Benchmark for AlP (F-43m)

Lattice thermal conductivity at 300 K
- calculated, Boltzmann equation in PET-MAD, on a structure that the potential relaxed and DFT didn't, by the Boltzmann equation in a learned potential: 111.8 W/(m K)
- expt.: 90 W/(m K) (thermal conductivity, zincblende, 298 K)
- expt.: 92 W/(m K) (thermal conductivity, sphalerite, 300 K)

Band gap
- calculated, r²SCAN+rVV10: 1.86 eV
- calculated, dielectric-dependent hybrid r²SCAN: 2.58 eV
- calculated, hybrid DFT (HSE06): 2.27 eV
- expt.: 2.45 eV (300 K)
- expt.: 2.43 eV (zinc blende, 298 K)
- expt.: 2.52 eV
- expt.: 2.5 eV